DFT results

aluminum antimonide (AlSb), (110) surface plane, 19.6 Å thick film / DFT-r2SCAN / EA: 4.21 eV [measured: electron affinity 3.6 eV ((110) face, photoelectric threshold minus the band gap)]
GaInPSb [No. 160], (11-20) surface plane, 6.4 Å thick film / DFT-PBEsol / EA: 4.66 eV
As4SeS [No. 156], I atom occupying a Se lattice site (site 2 of 2), sublattice concentration 1/6 / rev-vdW-DF2 / ΔE_sub: -0.61 eV
B2 iron rhodium [No. 221], (110) surface plane, 10.5 Å thick film / DFT-PBEsol / average nearest-neighbor distance: 2.532 Å / film thickness t from the outermost nuclear positions: 8.486 Å / minimum nearest-neighbour distance: 2.477 Å
K2HgO2 [No. 139] / DFT-PBEsol / V/N: 21.1 Å3/atom [measured: volume 21.47 Å³/atom (diffraction)]
Hf3MoN4 [No. 31] / PET-OMat-S (machine-learned potential) / ΔHf: -1.31 eV per atom
B1 hafnium nitride / DFT-PBEsol (remark: doubtful) / electronic density of states near the Fermi level (within about 0.4 eV): 0.282 states/eV per atom
In2Al2AsSb3 [No. 25] / DFT-r2SCAN / cell parameter a: 4.406 Å / unit cell dimension b: 4.434 Å / lattice constant c: 12.46 Å
hexagonal GaTe [P63/mmc], sheet, 1 layer / DFT (LDA) (remark: doubtful: it includes the strain energy of another functional's geometry) / ΔHf: -0.26 eV per atom
Ru2Ir, (0001)-cut slab, film thickness ~13 Å, {111}-oriented with respect to the parent cubic axes, Ag in place of the outermost Ru / DFT-PBEsol / work function Φ: 4.98 eV
GeSiO4 [Pmn21], (100) surface, 4.2 Å film / DFT-PBEsol / calculated direct band gap: 0.450 eV
rock-salt GeC [Fm-3m], (001) surface, 10.9 Å film / DFT-r2SCAN / work function Φ: 4.59 eV